Simulation summary

Nb1 S8 Ta1 W2 in Pmm2, no. 25 was studied in HSE06, where its average volume per atom equals 21 Å3/atom.
Mg3In2Se6 in C2/m was studied in r2SCAN, where its average volume per atom equals 23 Å3/atom.
Cd1 In1 Sb1 Te1 in R3m, no. 160 was studied in r2SCAN, where its average volume per atom equals 35 Å3/atom.
Within r2SCAN, In2 K2 O6 Pb1 in Cmcm, no. 63 is found to have an average volume per atom of 16 Å3/atom.
Within r2SCAN+rVV10, Ag2 Al1 B1 Se4 in I-4, no. 82 is found to have an average volume per atom of 22 Å3/atom.
Within r2SCAN, Ba1 O14 Ta8 in Pbam, no. 55 is found to have an average volume per atom of 12 Å3/atom.
C15 ZrW2 was studied in r2SCAN, where its average volume per atom equals 19 Å3/atom. Experiment gives it a volume of 18.40 Å³/atom (diffraction).
Fe4AlSi3 in P4/mmm was studied in r2SCAN, where its average volume per atom equals 10 Å3/atom.
Al3 In1 P4 in P-43m, no. 215 was studied in r2SCAN+rVV10, where its average volume per atom equals 22 Å3/atom.
Within r2SCAN+rVV10, As2 Ba1 Pt1 in Cmcm, no. 63 is found to have an average volume per atom of 23 Å3/atom.
Hg1 N2 W1 in P63/mmc, no. 194 was studied in r2SCAN, where its average volume per atom equals 13 Å3/atom.
Within HSE06, La1 Sc3 Te6 in P21/m, no. 11 is found to have an average volume per atom of 30 Å3/atom.
Within r2SCAN, Eu1 O6 Sb1 Sr2 in P21/c, no. 14 is found to have an average volume per atom of 14 Å3/atom.
C2 Tb2 Te1 in C2/c, no. 15 was studied in HSE06, where its average volume per atom equals 20 Å3/atom.
Within r2SCAN, LuRu2P2 in I4/mmm is found to have an average volume per atom of 15 Å3/atom.
Ba2 O10 W3 in C2/m, no. 12 was studied in r2SCANh, where its average volume per atom equals 13 Å3/atom.
Within r2SCAN, Mg4 Pr3 Tl4 in Immm, no. 71 is found to have an average volume per atom of 27 Å3/atom.
Within r2SCAN, ScHf4N5 in R-3m is found to have an average volume per atom of 12 Å3/atom.
Na4Sn5O12 in P-1 was studied in HSE06, where its average volume per atom equals 14 Å3/atom.
Pd3 S2 in R32, no. 155 was studied in r2SCAN, where its average volume per atom equals 17 Å3/atom.
Within HSE06, As1 Ge1 P1 Sn1 Zn1 in P1, no. 1 is found to have an average volume per atom of 22 Å3/atom.
Within r2SCANh, Ag2 Ca1 Se4 Si1 in I222, no. 23 is found to have an average volume per atom of 24 Å3/atom.
Within r2SCAN+rVV10, α-cadmium chromate is found to have an average volume per atom of 14 Å3/atom. In experiments on it, the volume is 14.29 Å³/atom (diffraction).
Br4 Cs1 Hg2 in P-1, no. 2 was studied in r2SCAN+rVV10, where its average volume per atom equals 35 Å3/atom.